According to DFT (PBEsol), KAl2Ga (F-43m) has a Hill shear modulus of 4.86 GPa, a VRH Young's modulus of 13.99 GPa, an elastic modulus C11 of 56.76 GPa, an elastic modulus C12 of 29.63 GPa, an elastic modulus C44 of 2.03 GPa and a vL (polycrystal) of 3.777 km/s.

According to DFT (r2SCAN), PbSn4S5 (I4/mmm) (fixed PbSn4Se5 cell) has a mean nearest-neighbor separation of 2.747 Å and an avg. NN distance at the S site (6 neighbors) of 3.026 Å.

According to DFT (PBE), NbReB (Fmmm) (+3% uniaxial strain along [001]) has a density of electronic states g(E) within roughly 0.2 eV on either side of the Fermi level of 0.680 states/eV per atom, an E(ε) − E(0) of 13.06 meV per atom and a tension-positive uniaxial stress of 11.06 GPa.

According to DFT (PBEsol), AgSbNb2O7 (I-4m2) (2.5 GPa) has a V/N of 13.9 A^3/atom.

According to SevenNet-0 (machine-learned potential), ZrSi2O6 (C222) has a ΔEf of -2.93 eV per atom.

According to DFT-LDA, tetragonal ZrOS (+1.5% biaxial strain parallel to (001), zero out-of-plane strain) has a calculated minimum direct band gap of 0.758 eV.

At the PBE+D3(BJ) level, ordered HfS1.2Se0.4Te0.4 (Cm) shows an a of 21.88 Å, a cell length b of 3.671 Å, a c of 9.219 Å, a mass density of 6.917 g/cm3, a mean nearest-neighbor separation of 2.585 Å and a lattice parameter β (conventional cell) of 103.8 deg.

At the DFT (PBEsol) level, MgSc2GeO6 (P21/c) shows a frequency of the lowest Γ-point optical mode (negative values denote imaginary frequencies) of 107.3 cm^-1, an average high-frequency dielectric constant of 4.601 and a n∞ (orientational average) of 2.145.

At the DFT (PBEsol) level, TaW2N3 (Amm2) (+3% biaxial strain in the (100) plane) shows a distance from tantalum to the furthest atom in its first coordination sphere of 2.227 Å and an ε⊥ (normal to the (100) plane) of -1.862 %.

According to Stillinger-Weber (force field), Hg2ZnTe3 (Imm2) (+0.75% (010) biaxial strain) has a V/N of 32.1 A^3/atom.

According to DFT (PBEsol), LaScSi2O7 (C2) (16 GPa) has an a of 6.753 Å, a cell length b of 7.917 Å, a c of 4.625 Å, a mass density of 4.769 g/cm3, a mean nearest-neighbor separation of 1.711 Å and a shortest center-to-vertex distance in the La coordination polyhedron of 2.315 Å.

At the PBE+D3 level, MgSiO3 (Cm) shows an effective mass of electrons of 0.39 m₀.

According to DFT (PBEsol), rutile TiO2 (P42/mnm) has a calculated minimum direct band gap of 1.856 eV. Measurements on TiO2 (P42/mnm) find a smallest direct gap of 3.2 eV (rutile).

According to DFT-LDA, TlSe-type In0.5Ga0.5Te has a ΔEf of -0.26 eV per atom.

At the GW (G0W0@PBE) level, MoSSe (P-6m2) shows a calculated energy band gap of 1.08 eV. Measurements on MoSSe (Janus 1H monolayer, P3m1) find an optical gap of 1.75 eV (monolayer, 77 K, photoluminescence).

According to SevenNet-l3i5+D3(BJ) (machine-learned potential), GaAl5N6 (R3) (remark: without LO-TO splitting) has a maximum zone-center phonon frequency (no LO-TO splitting) of 733 cm^-1.

According to hybrid DFT (HSE06), a 2D sheet of WSeTe (remark: doubtful) has an E_vac − E_VBM of 5.67 eV.

According to rSCAN, WHfO4 (I-4m2) (at 5 GPa) has a density of electronic states g(E) within roughly 0.2 eV on either side of the Fermi level of 0.345 states/eV per atom.

According to rSCAN, KBe2BO3F2 (R32) (starting from the C2 structure) has a calculated energy band gap of 6.85 eV. In the lab, it shows an optical gap of 8.43 eV (UV absorption edge).

According to DFT (PBE), LiMn2O3 (C2/c) (remark: not the ground state) has a magnetic moment of 1.33 μB per atom.

According to DFT (PBEsol), LaIrSi3 (I4mm) (-1% (001) biaxial strain) (remark: without LO-TO splitting) has a maximum zone-center phonon frequency (no LO-TO splitting) of 389 cm^-1.

According to SCAN, Hf2ZrRuN4 (Pmmm) has a density of electronic states g(E) within roughly 0.2 eV on either side of the Fermi level of 0.334 states/eV per atom.

According to DFT (PBE), marcasite-type RuAs2 (Pnnm) (+3% (001) biaxial strain) (remark: doubtful) has a hole conductivity effective mass (directional harmonic mean) of 1.102 m₀.

At the HSE06@PBE level, ordered Hf0.5Zr0.5O2 (R-3m) shows a calculated minimum direct band gap of 5.627 eV.